Simulation summary

R-phase BiFeO3, biaxially strained by -1% in the (11-20) plane by WC -> total magnetic moment per atom 0.0 μB/atom; vs experimental value: BiFeO3 (perovskite): saturation moment per atom 0.01 μB (in a saturating field, 5 K, weak ferromagnetism of canted antiferromagnet, epitaxial film, SQUID magnetometry)
cubic Pb2CuWO6 (Fm-3m) by r2SCAN -> total magnetic moment per atom 0.1 μB/atom
trigonal Ca3HfTiMnO9 (P3m1) by DD-r2SCANH -> total magnetic moment per atom 0.2 μB/atom
Li2MnZrSe4 (P2/m), spins alternating (100) planes by SOGGA -> total magnetic moment per atom 0.0 μB/atom
hexagonal SmCo3B2 (P6/mmm), -3.6% axial strain in the [0001] direction by PBEsol+SOC (remark: doubtful) -> total magnetic moment per atom 0.9 μB/atom; vs experimental value: unstrained SmCo3B2 (P6/mmm): saturation moment per atom 0.03 μB (powder, 4.2 K, magnetization in fields to 5 T)
gupeiite (Fe3Si), -4.5% axial strain in the [111] direction by MN15-L -> total magnetic moment per atom 1.7 μB/atom; vs experimental value: unstrained Fe3Si (D0_3 (AlFe3 type), Fm-3m): saturation moment per atom 1.21 μB (6.5 K)
UIr (P21/c), +4.5% uniaxial strain along [010], other dimensions held by PBEsol+SOC (remark: doubtful) -> total magnetic moment per atom 0.5 μB/atom; vs experimental value: unstrained UIr (P21/c): net moment 0.25 μB/atom
UPt4B (P6/mmm), +1% biaxial strain in the (11-20) plane by PBEsol -> total magnetic moment per atom 0.3 μB/atom
B2 RhFe (Pm-3m) by r2SCAN -> total magnetic moment per atom 2.2 μB/atom; vs experimental value: saturation moment per atom 1.85 μB (CsCl-type, polycrystal, 52.0 at.% Rh; high-temperature ferromagnetic phase, extrapolated to 0 K, magnetization)
tetragonal Mn4Pt5 (I4/mmm) by HSE03 (remark: not the ground state) -> total magnetic moment per atom 2.0 μB/atom
CePd2In (Fm-3m) by PBEsol -> total magnetic moment per atom 0.1 μB/atom
trigonal CsScMnI6 (P312), biaxially strained by +3% in the (0001) plane by PBEsol -> total magnetic moment per atom 0.6 μB/atom